| crystal | space group | system | lab value | theory | remark | result |
|---|---|---|---|---|---|---|
| GeSb2Se2Te2 | - | two-dimensional (2D) nanosheet, +1.5% biaxial strain in its plane | - | RPBE | - | mean electron effective mass 0.12 m_e |
| AgPt2BiO4 | #139 | - | - | PBE | - | calculated band gap 0.00 eV |
| fluorite-type Al2Cu | #225 | - | - | PET-OMAD-S (machine-learned potential) | without LO-TO splitting | highest zone-center phonon frequency 283 cm-1 |
| ordered PtGe0.5Si0.5 | #31 | -1.5% biaxial strain in the (001) plane | - | PET-MAD-S 1.6 (machine-learned potential) | - | energy relative to the unstrained cell 5.158 meV/atom; mean in-plane stress, positive in tension -3.549 GPa |
| HfTiO4 | P-4m2 | at 20 GPa | HfTiO4 (Pbcn) at ambient pressure: density = 7.21 g/cm³ | PBE | - | lattice constant a 3.422 Å; lattice constant c 4.974 Å; density 8.276 g/cm³; mean distance to the nearest neighbour 1.972 Å |
| TiSiC2 | #160 | - | - | PBE | - | formation energy -0.10 eV/atom |
| ScGa3O6 | Cm | +3% biaxial strain in the (001) plane, other dimensions held | - | PBEsol | - | mean distance to the nearest neighbour 1.902 Å; shortest distance from O to its first shell of neighbours 1.848 Å; longest distance from O to its first shell of neighbours 2.200 Å |
| Cs2MnSn3O9 | #194 | - | - | PBE+U | - | formation energy -1.90 eV/atom |
| NbP | #109 | -3% biaxial strain in the (100) plane | - | PBE | - | volume 15.4 Å³/atom |
| PtNi3 | Cmmm | - | - | revTPSS | doubtful: it includes the strain energy of another functional's geometry | formation energy -0.03 eV/atom |
| ScInN2 | C2/m | - | - | r2SCAN | doubtful | mean electron effective mass 0.45 m_e |
| rocksalt GaN | #225 | -1.5% biaxial strain in the (001) plane | unstrained GaN (F-43m): highest zone-centre phonon = 552 cm⁻¹ | LDA | without LO-TO splitting | highest zone-center phonon frequency 317 cm-1 |
| GeSb2Se4 | - | two-dimensional (2D) nanosheet | - | LDA | doubtful | ionization energy 5.71 eV |
| SnO2 | I-42d | - | SnO2 (P42/mnm): volume = 11.91 Å³/atom (diffraction) | revPBE+D3(BJ) | doubtful: it relaxed to a cell whose proportions differ from the given one's by over 8% | volume 20.7 Å³/atom |
| ordered Sr0.5Ca0.5O | #187 | +2% uniaxial strain along [1-100] | - | WC | doubtful | mean electron effective mass 0.77 m_e |
| ordered Sn0.25Si1.25Ge0.5C | #146 | - | - | PBEsol | - | hole mass (harmonic mean over directions) 0.401 m_e |
| ZrNBr | - | sheet | - | HSE06 | - | calculated smallest direct gap 2.889 eV |
| TaReS2Te2 | #187 | - | - | PET-OMat-S (machine-learned potential) | doubtful: it includes the strain energy of another functional's geometry | formation energy -0.42 eV/atom |
| Ti2VC3 | #139 | - | - | PBEsol | - | elastic constant C33 609.5 GPa; elastic constant C44 186.8 GPa; Drude plasma energy (mean over directions) 4.450 eV; Drude plasma energy (in the basal plane) 4.344 eV; Drude plasma energy (along c) 4.654 eV; resistivity times mean free path, ρλ (mean over directions) 11.71 10⁻¹⁶ Ω m² |
| ordered MoS0.5Se1.5 | #164 | P-3m1 order with 5% unlike pairs | - | B3LYP | - | calculated band gap 1.41 eV |
| WSnC2 | #156 | - | - | MS2 | doubtful: it includes the strain energy of another functional's geometry | formation energy 0.89 eV/atom |
| MnFe3 | #10 | - | - | MEAM (force field) | - | lowest optical phonon at the zone centre (negative if imaginary) 112.6 cm⁻¹ |
| ZnV2O6 | C2 | +2.25% biaxial strain in the (001) plane, other dimensions held | - | PBE | doubtful: the k-points may have missed a band edge, or a crossing of bands | mean electron effective mass 4.07 m_e |
| Au2InSb | #123 | - | - | PET-OMat-S (machine-learned potential) | doubtful: it relaxed to a cell whose proportions differ from the given one's by over 8% | formation energy 0.01 eV/atom |
| La3Pb | #221 | - | - | r2SCAN+D3(BJ) | - | formation energy -0.49 eV/atom |
| ordered AlSb0.75As0.25 | #38 | +1.6% biaxial strain in the (001) plane, other dimensions held | - | HSE06 | - | calculated smallest direct gap 0.865 eV |
| Bi4S3Te3 | R3m | +1% uniaxial strain along [1-100] | - | LDA | doubtful: the gap is so narrow that the bands may be inverted | mean electron effective mass 0.22 m_e |
| zincblende HfC | - | at 4 GPa | - | MS2 | - | calculated smallest direct gap 0.332 eV |
| HfTiSi4 | F222 | at 2.5 GPa | - | PBE | - | lattice constant a 4.909 Å; lattice constant b 8.396 Å; lattice constant c 8.737 Å; density 6.247 g/cm³; mean distance to the nearest neighbour 2.585 Å |
| La3NbO7 | #63 | -2.4% biaxial strain in the (001) plane | - | PBEsol | - | energy relative to the unstrained cell 14.21 meV/atom; mean in-plane stress, positive in tension -6.576 GPa |
| NbAu | #129 | on the lattice of NbW | - | r2SCAN | - | density of states within about 0.2 eV of the Fermi level 0.619 states/eV per atom |
| Sc3Al2BN6 | P3m1 | - | - | PET-OMAD-S (machine-learned potential) | - | volume 11.6 Å³/atom |